GGA-PBE run on Cd3CTe (space group Pmmm), at 4 GPa finished: average volume per atom = 22.1 Å3/atom
MACE-MPA-0 (machine-learned potential) run on Au₂O₃ (space group Fdd2) finished: average volume per atom = 14.1 Å3/atom; vs measured: volume = 12.95 Å³/atom (diffraction)
PET-OMAD-S+D3(BJ) (machine-learned potential) run on Mo₃WS₈ (space group Imm2), +1.5% (010) biaxial strain finished: average volume per atom = 16.7 Å3/atom
GGA-PBEsol run on Cu₂CdSnO₄ (space group P312), +3% (10-10) biaxial strain finished: average volume per atom = 14.2 Å3/atom
MACE-MPA-0 (machine-learned potential) run on LaTaO₄ (space group P-4m2), at a pressure of 2.5 GPa finished: average volume per atom = 12.4 Å3/atom; vs measured: LaTaO4 (Cmc21) at ambient pressure: volume = 13.70 Å³/atom (diffraction)
MACE-MPA-0+D3(BJ) (machine-learned potential) run on In₈P₇As (space group Cm) finished: average volume per atom = 26.2 Å3/atom
GGA-PBE run on GaVCGe (space group P3m1) finished: average volume per atom = 16.0 Å3/atom
PET-OMAD-S (machine-learned potential) run on BiP₃Se₂Te₄ (space group Imm2), at a pressure of 4 GPa finished: average volume per atom = 23.0 Å3/atom
GGA-PBEsol run on BaCaPd₄As₄ (space group I4/mmm) finished: average volume per atom = 19.9 Å3/atom
rev-vdW-DF2 run on WSbCl (space group P-6m2) finished: average volume per atom = 20.9 Å3/atom
PET-OMAD-S (machine-learned potential) run on Al3P2As (space group P3m1) finished: average volume per atom = 21.2 Å3/atom
MACE-MPA-0 (machine-learned potential) run on NiP (space group P63/mmc) finished: average volume per atom = 12.6 Å3/atom; vs measured: NiP (Pbca): volume = 12.72 Å³/atom (diffraction)
MACE-MPA-0 (machine-learned potential) run on NiFe (space group R-3m), under uniaxial strain of -1% in the [11-20] direction finished: average volume per atom = 11.4 Å3/atom; vs measured: unstrained NiFe (P4/mmm): volume = 11.49 Å³/atom (diffraction)
LDA run on wurtzite-derived orthorhombic ZnSnN₂ (space group Pna2₁) finished: average volume per atom = 13.1 Å3/atom
GGA-PBEsol run on ZnGaAlO₄ (space group Imma), +1.5% (100) biaxial strain finished: average volume per atom = 10.1 Å3/atom
GGA-PBE run on Cr₂FeRuN (space group P4/mmm) finished: average volume per atom = 10.8 Å3/atom
GGA-PBE run on BeTe₂ (space group Pa-3) finished: average volume per atom = 23.2 Å3/atom
r2SCAN+D3(BJ) run on ZnC₂S₄ (space group P2₁/c), under uniaxial strain of -1.5% in the [001] direction finished: average volume per atom = 18.3 Å3/atom
MACE-MPA-0 (machine-learned potential) run on SrCaTiZrO₆ (space group F-43m) finished: average volume per atom = 13.2 Å3/atom
PBE+D3(BJ) run on Ta₂WReS₈ (space group Pmm2) finished: average volume per atom = 17.8 Å3/atom
GGA-PBE run on ScHf₅ (space group P-62m) finished: average volume per atom = 22.8 Å3/atom
GGA-PBEsol run on rutile ZnF2 (space group P42/mnm) finished: average volume per atom = 11.7 Å3/atom; vs measured: volume = 11.56 Å³/atom (diffraction)
PET-OMat-S (machine-learned potential) run on RuNi (space group P4/mmm), under uniaxial strain of -1.5% in the [100] direction finished: average volume per atom = 12.3 Å3/atom
SevenNet-0 (machine-learned potential) run on Zn₆PAs₃ (space group R-3m) finished: average volume per atom = 20.5 Å3/atom